Calculated properties

In the lab, NaUO4 (R-3m) shows a volume of 13.28 Å³/atom (diffraction). When NaUO4 (sodium uranium oxide) [R-3m, No. 166] is calculated with PBEsol, the cell volume per atom is 13.3 Å3/atom.
We ran r2SCAN on the Pd-Au-Ga compound PdAu3Ga6 [P3m1, No. 156] (under 12 GPa) and found that its cell volume per atom is 16.7 Å3/atom.